Calculated properties

Ca₂Ru₂Al (Cmce, no. 64) by DFT-r2SCAN => volume per atom 21 Å3/atom
Nd₂Ni₄GeP₃ (P4mm, no. 99) by DFT-r2SCAN => volume per atom 15 Å3/atom
LaLuO₂Br₂ (Pmma, no. 51) by DFT-r2SCAN => volume per atom 22 Å3/atom
UCoSb₂ (I4/mmm, no. 139) by DFT-r2SCAN => volume per atom 22 Å3/atom
Sc4Ni2ZnSn (I4/mcm) by DFT-r2SCAN => volume per atom 20 Å3/atom
WMoO6 (P21) by r2SCAN+rVV10 => volume per atom 13 Å3/atom
Ba₁₁Te₃S₆F₄ (R3̄m, no. 166) by r2SCAN+rVV10 => volume per atom 32 Å3/atom
GdSBr (R3̄m, no. 166) by r2SCAN+rVV10 => volume per atom 28 Å3/atom
DyPt₂Si₂ (I4/mmm, no. 139) by DFT-r2SCAN => volume per atom 17 Å3/atom
Li₂SiTeO₆ (P1̄, no. 2) by DFT-PBE => volume per atom 10 Å3/atom
AlZrTe (I4/mmm, no. 139) by r2SCAN+rVV10 => volume per atom 22 Å3/atom
MgHgP2O7 (C2) by DFT-r2SCAN => volume per atom 12 Å3/atom
CeCo₂GeSi (I4mm, no. 107) by DFT-r2SCAN => volume per atom 16 Å3/atom
Cs₁₀Cd₂O₇ (P1̄, no. 2) by DFT-r2SCAN => volume per atom 30 Å3/atom
Lu₂Ni₂In (Cmmm, no. 65) by r2SCAN+rVV10 => volume per atom 19 Å3/atom
Mg₁₄ZnO₁₅ (I4/m, no. 87) by r2SCAN+rVV10 => volume per atom 9 Å3/atom
NaMgScBr6 (C2) by r2SCAN+rVV10 => volume per atom 28 Å3/atom
PdTlPbBi (Cmc2₁, no. 36) by r2SCAN+rVV10 => volume per atom 25 Å3/atom
TmMg₂ (P4/nmm, no. 129) by DFT-r2SCAN => volume per atom 25 Å3/atom
RhIrGa2 (Fm-3m) by DFT-r2SCAN => volume per atom 14 Å3/atom
HgSnCl₆ (R3̄, no. 148) by r2SCAN+rVV10 => volume per atom 25 Å3/atom
sodium tin bromide (R3̄, no. 148) by r2SCAN+rVV10 => volume per atom 33 Å3/atom
tetragonal yttrium oxychloride (P4/nmm, no. 129) by r2SCAN+rVV10 => volume per atom 17 Å3/atom [lab value: volume = 16.75 Å³/atom (diffraction)]
LiScZrTe₄ (P3m1, no. 156) by r2SCAN+D4 => volume per atom 28 Å3/atom
GaAlS₃ (Pnma, no. 62) by r2SCAN+D4 => volume per atom 20 Å3/atom
Y₅Sn₃ (P6₃/mcm, no. 193) by DFT-r2SCAN => volume per atom 29 Å3/atom [lab value: volume = 28.03 Å³/atom (diffraction)]
Tl3SbTeSe2 (P212121) by HSE06+D3 => volume per atom 30 Å3/atom
RhAuZn₂ (P4/mmm, no. 123) by DFT-r2SCAN => volume per atom 14 Å3/atom
K3Bi4Te8 (P-3m1) by DFT-r2SCAN => volume per atom 37 Å3/atom
KAg₂ScCl₆ (P2₁, no. 4) by r2SCAN+rVV10 => volume per atom 24 Å3/atom
GdPt3 (P63/mmc) by DFT-r2SCAN => volume per atom 18 Å3/atom [lab value: GdPt3 (Pm-3m): volume = 17.12 Å³/atom (diffraction)]
BaRe₂Si₂ (I4/mmm, no. 139) by DFT-r2SCAN => volume per atom 21 Å3/atom